Computed values

| compound | symmetry | case | method | remark | highest-frequency Γ mode without LO–TO splitting [1/cm] | measured |
|---|---|---|---|---|---|---|
| YIn4N5 | I4/mmm | - | PBEsol | without LO-TO splitting | 559 | - |
| strontium lead titanium oxide (SrPbTi2O6) | Pmm2 | +4.5% shear strain between [001] and [100] | r²SCAN | without LO-TO splitting | 722 | - |
| In3Al2GaN3As3 | Cm | - | PET-MAD-S 1.6 (machine-learned potential) | without LO-TO splitting | 675 | - |
| galena (lead sulphide) | Fm-3m | +1.5% uniaxial strain along [001] | LDA | without LO-TO splitting | 89 | unstrained PbS (Fm-3m): highest zone-centre phonon 65.04 cm⁻¹ (300 K, zone-centre TO phonon) |
| Cd2STe | P-4m2 | +1% biaxial strain in the (110) plane | PBE | without LO-TO splitting | 217 | - |
| hafnium titanium nitride (HfTiN2) | P4/mmm | - | vdW-DF-cx | without LO-TO splitting | 586 | - |
| tetragonal perovskite lead titanium oxide | - | +0.75% biaxial strain in the (100) plane | WC | without LO-TO splitting | 603 | unstrained PbTiO3 (tetragonal, P4mm): highest zone-centre phonon 794 cm⁻¹ (single crystal, A1(LO3) mode, Raman) |
| Ba2BiTaO6 | Pmm2 | +4.5% biaxial strain in the (100) plane | PBE | without LO-TO splitting | 745 | - |
| tantalum iridium oxide (TaIrO4) | Cmmm | - | PBE | without LO-TO splitting | 712 | - |
| β-disodium disulfide | - | - | PBE | without LO-TO splitting | 433 | highest zone-centre phonon 450 cm⁻¹ (powder, Raman) |
| indium scandium nitride (InScN2) | P-4m2 | - | PBE | without LO-TO splitting | 572 | - |
| HgTe | P3221 | -2% biaxial strain in the (0001) plane | r²SCAN | without LO-TO splitting | 175 | HgTe (zinc blende, F-43m): highest zone-centre phonon 116 cm⁻¹ (film, 1.5 K, resonant Raman scattering) |
| Al6PAs5 | P3m1 | - | GFN1-xTB (tight binding) | without LO-TO splitting | 420 | - |
| VN | P63/mmc | - | GFN1-xTB (tight binding) | without LO-TO splitting | 384 | - |
| Nb2Mo | Fmmm | - | PET-OMAD-S (machine-learned potential) | without LO-TO splitting | 198 | - |
| Al4PAsSb2 | P3m1 | on the lattice of Ga4PAsSb2 | PET-MAD-S 1.6 (machine-learned potential) | without LO-TO splitting | 424 | - |
| In2GaAlN4 | P3m1 | at 3 GPa | PET-OMat-S (machine-learned potential) | without LO-TO splitting | 761 | - |
| FeCoPd2 intermetallic | Cmmm | - | EAM (force field) | without LO-TO splitting | 255 | - |
| zinc-blende boron monophosphide | - | - | PBEsol | without LO-TO splitting | 810 | highest zone-centre phonon 794 cm⁻¹ (zinc blende, 300 K, Raman scattering) |
| SrPtSb | P-6m2 | +1.5% biaxial strain in the (0001) plane, other dimensions held | PET-OMat-S (machine-learned potential) | without LO-TO splitting | 158 | - |
| zinc telluride | - | +2.4% biaxial strain in the (001) plane | bond-order (force field) | without LO-TO splitting | 238 | unstrained ZnTe (F-43m): highest zone-centre phonon 176.8 cm⁻¹ (inelastic neutron scattering at room temperature) |
| magnesium thallium arsenide (MgTl2As2) | R-3m | - | PBE | without LO-TO splitting | 179 | - |
| TiTaC2 | P4/mmm | -1% uniaxial strain along [100] | r²SCAN | without LO-TO splitting | 624 | - |
| rhombohedral KO3I | - | - | PBE | without LO-TO splitting | 708 | - |